We ran DFT-PBEsol on monoclinic ZrO2 (010) (space group P21/c) (thickness t = 5.2 Å) and found that its EA is 1.58 eV. In the lab, ZrO2 (phase not stated) shows an electron affinity of 2.4 eV.
When the (001) surface of FeB-type TiSi (space group Pnma) (9.9 Å film) is calculated with DFT-PBEsol, the E_vac − E_F is 4.14 eV.
We ran DFT-PBE on the (001) surface of YNbO4 (space group P2/c) (13.1 Å film) (remark: doubtful: it includes the strain energy of another functional's geometry) and found that its γ_surf is 0.86 J/m².
When a neutral gold antisite on the magnesium site (next to 3 Au and 9 Mg) in AuMg5 (space group R32) (24-atom host supercell) is calculated with DFT-r2SCAN, the mean density of states in a window of roughly ±0.4 eV centred on E_F is 0.322 states/eV per atom.
We ran DFT-PBEsol on InGaAlSb3 (space group P3m1) and found that its cell volume per atom is 30.8 A^3/atom.
When the (110) surface of Co2PdNi2 (space group I4mm) (3.5 Å film) is calculated with DFT-r2SCAN, the magnetic moment per atom is 1.18 Bohr magnetons per atom.
When In4Sb3As (space group P-43m) is calculated with PET-OMAD-S (machine-learned potential), the max. Γ phonon freq. (computed cell) is 193.0 cm-1.
We ran PET-OMat-S (machine-learned potential) on CoIrGeSi (space group P21) and found that its lowest zone-center optical phonon frequency (negative if imaginary) is 73.02 cm-1.
We ran HSE06@PBE on Ge2SSe (space group P21/m) and found that its calculated bandgap is 1.52 eV. Experimentally, Ge2SSe (alloy, Pnma) has a band gap of 1.28 eV (optical absorption).
We ran PET-OMat-S (machine-learned potential) on SnTiS4 (space group Imma) and found that its cell volume per atom is 22.3 A^3/atom.
We ran DFT-PBEsol on an ultrathin sheet of SnPS3 (space group R-3) (number of layers: 2) and found that its EA is 4.21 eV.
We ran DFT-PBEsol on TiSiO4 (010) (space group Cmmm) (thickness t = 12.6 Å) and found that its γ_surf is 1.05 J/m².
When a sheet of MnPSe3 (space group C2/m) (2 layers) is calculated with rev-vdW-DF2, the E_vac − E_F is 5.00 eV.
We ran DFT-PBE on Sr5Sb2PO12 (space group P-1) and found that its mean density of states in a window of roughly ±0.4 eV centred on E_F is 0.095 states/eV per atom.
We ran AM05 on the (100) surface of MgO (space group P42/mnm) (11.1 Å film) and found that its ionization potential is 5.19 eV. Measurements on MgO (rock-salt, Fm-3m) find an ionisation energy of 6.7 eV ((100) face).
We ran DFT (LDA) on the (100) surface of VCo3 (space group I4/mmm) (6.9 Å film) (remark: doubtful) and found that its E_vac − E_F is 4.44 eV.
When hexagonal SnNi3 is calculated with optB88-vdW (remark: doubtful), the mean density of states in a window of roughly ±0.2 eV centred on E_F is 0.643 states/eV per atom.
We ran DFT-PBE on a neutral monovacancy (site 3 of 4) in Si (space group C2/m) (48-atom host supercell) and found that its average outward breathing displacement of the defect's nearest neighbours is -0.266 angstrom and its largest atomic shift in the host crystal is 0.403 angstrom.
We ran PET-MAD-S 1.6+D3(BJ) (machine-learned potential) on ZnBaPF (100) (space group P4/nmm) (thickness t = 4.2 Å) and found that its γ_surf is 0.85 J/m².
When PbCsBrCl2 (space group Pmn21) is calculated with DFT-PBEsol, the average electron effective mass is 0.76 m₀.
We ran HSE06@PBE on the (11-20) surface of Ca2SbCl (space group P3m1) (6.9 Å film) and found that its calculated bandgap is 1.66 eV.
When cubic BAs (110) (thickness t = 20.4 Å) is calculated with PBE+D3(BJ) (remark: doubtful: it includes the strain energy of another functional's geometry), the γ_surf is 1.84 J/m².
When Al8Nb2Ti (space group C2/m) is calculated with DFT-PBE, the cell volume per atom is 16.2 A^3/atom.
When a neutral oxygen vacancy defect (12-fold site) in YLaO3 (space group P3m1) (vs. pure elements, 30 atoms/cell) is calculated with DFT-r2SCAN, the defect formation enthalpy ΔH_f is 6.76 eV.
We ran r2SCAN+D3(BJ)-ATM on AlI3O9 (space group P63) and found that its cell volume per atom is 14.0 A^3/atom.
We ran revPBE on carbon substituting for nitrogen (site 4 of 4) in α-Si3N4 (1 of 16 replaced) and found that its cell spin magnetic moment is 1 Bohr magnetons and its maximum site-projected spin moment is 0.730 Bohr magnetons.
We ran PBE+D3(BJ) on a sheet of tetradymite (Bi2Te2S) (space group R-3m) (2 layers) and found that its EA is 4.54 eV.
When AlGaPSb (11-20) (space group P3m1) (thickness t = 4.1 Å) is calculated with DFT-PBEsol, the γ_surf is 0.46 J/m².
When Ga3As2Bi (space group I-4m2) is calculated with MACE-MPA-0 (machine-learned potential), the ΔH_f is -0.20 eV atom⁻¹.
When a neutral Pd-on-Pt antisite (site 2 of 2) in PtPdSe2S2 (space group P-1) (24-atom cell, from the pure elements) is calculated with rev-vdW-DF2, the defect formation enthalpy ΔH_f is -0.04 eV.
We ran DFT-PBE on L10 NiFe (space group P4/mmm) and found that its mean density of states in a window of roughly ±0.2 eV centred on E_F is 0.623 states/eV per atom, its ⟨v_F⟩ is 4.675 10⁵ m/s, its spin polarization near the Fermi level is -29.44 % and its maximum site-projected spin moment is 2.565 Bohr magnetons. In the lab, NiFe (alloy, Fm-3m) shows an ordered moment of 2.6 μB (for Fe, neutron diffuse scattering).
We ran DFT-PBE on a neutral monovacancy (site 1 of 2) in 4H-Ge (32-atom host supercell) (remark: doubtful) and found that its cell spin magnetic moment is 0.333 Bohr magnetons and its maximum site-projected spin moment is 0.032 Bohr magnetons.